Computed values

H6RuSr2 [Fm-3m, cubic] by r2SCANh → volume 12 Å³/atom; vs observed: volume = 12.19 Å³/atom (diffraction)
NiP2Zn (10-11) surface [P-3m1, trigonal], no spin by r²SCAN (remark: perhaps lowered by a distortion) → surface energy 0.6 J/m2
CrRuTe3 [Imm2, orthorhombic] by r2SCAN+rVV10 (remark: the magnetic order is undecided) → largest atomic moment 3.53 μB, magnetisation 0.36 T, size of the spin polarisation at Fermi level 100 %, lead of parallel spins over the best other order 0.0 meV per magnetic atom
Ni2SnRuO6 [P-1] by r2SCAN+U+rVV10 (remark: the magnetic order is undecided) → net moment 0.0 μB/atom
B6CeFeMn (011) surface [C2/m, monoclinic] by r²SCAN → work function 4.1 eV
BiMoSbSe5 [P1] by r2SCAN+rVV10 → volume 27 Å³/atom
Co2NbSi [I4/mmm, tetragonal] by r²SCAN → density 7.83 g/cm³, energy above competing phases 201 meV/atom, cohesive energy 5.45 eV/atom, states at Fermi level 0.34 per eV per atom
MnCo2B2 [Cmmm] by r²SCAN → bulk modulus 194 GPa
Cl4OV2 [C2/m, monoclinic] by r2SCAN+U+rVV10 (remark: the magnetic order is undecided) → largest atomic moment 2.13 μB, magnetisation 0.33 T, size of the spin polarisation at Fermi level 100 %, lead of parallel spins over the best other order 3 meV per magnetic atom
Li3NbO3 [C2/m, monoclinic] by r²SCAN → calculated least direct gap 0.88 eV
In2Se5Si [P-1, triclinic] by r2SCAN+rVV10 → density 4.84 g/cm³, energy above competing phases 1 meV/atom, cohesive energy 3.56 eV/atom
Er2MoO5 [P42/m] by r²SCAN → volume 13 Å³/atom